We ran r²SCAN+rVV10 on Ba2SrCaC4O12 (Pm) and found that its formation energy per atom is -2.49 eV per atom. When MnPtSe4 (P-1) is calculated with rVV10, the Hill-averaged shear modulus GH is 22.88 GPa, the Hill Young's modulus EH is 58.78 GPa, the Γ-point frequency of the computational cell's topmost phonon branch is 244.6 cm⁻¹, the highest spin moment of any atom is 2.945 μB and the Hill-averaged Poisson ratio is 0.284. We ran HSE06+BSE on ScGaAl2N4 (Cm) (-3% uniaxial strain along [001], other dimensions held) and found that its RI at 589 nm (incl. excitons) is 2.413. When Ge6SiC (P3m1) (-1.5% biaxial strain in the (0001) plane) is calculated with DFT (PBEsol) (remark: without LO-TO splitting), the highest phonon wavenumber at q = 0 (without LO–TO splitting) is 629 cm⁻¹. We ran DFT (PBEsol) on Ti2N (P63/mmc) and found that its formation energy per atom is -1.01 eV per atom. When Ti2N (P42/mnm) is measured, the formation enthalpy is -397.4 kJ/mol (handbook value quoted as experimental). When MoRu7 (Fmm2) is calculated with optB88-vdW, the density of states within about 0.2 eV of the Fermi energy is 0.777 states/eV per atom. When TiPt2S2Se4 (P3m1) (-1.5% biaxial strain in the (0001) plane) is calculated with optB88-vdW, the calculated energy band gap is 0.00 eV. We ran hybrid DFT (HSE06) on Nb5Ti (Cmmm) (P = 5 GPa) and found that its calculated energy band gap is 0.00 eV. When In3S2Se2 (C2/m) (under biaxial strain of -3% in the (001) plane) is calculated with DFT (r2SCAN), the density of states within about 0.2 eV of the Fermi energy is 0.184 states/eV per atom, the energy difference ΔE with respect to the unstrained lattice is 15.02 meV/atom and the mean in-plane stress σ∥ (positive = tensile) is -3.446 GPa. When ILuMoO4 (C2/m) is calculated with B3LYP, the lowest zone-center optical phonon frequency (negative if imaginary) is 31.19 cm⁻¹. We ran HLE17 on Sr6Bi3IBr2 (C2/m) (+1.5% biaxial strain in the (001) plane) and found that its calculated smallest valence-to-conduction band gap at the same k-point is 1.624 eV. When AuMg2Sc (P4mm) is calculated with DFT (PBEsol), the lowest zone-center optical phonon frequency (negative if imaginary) is 114.3 cm⁻¹, the phonon contribution to the basal-plane electrical resistivity at room temperature is 18.35 uOhm cm, the c-axis ρe-ph at room temperature is 16.27 uOhm cm, the λe-ph is 0.307 and the electronic MFP λe (T = 300 K) is 8.162 nm.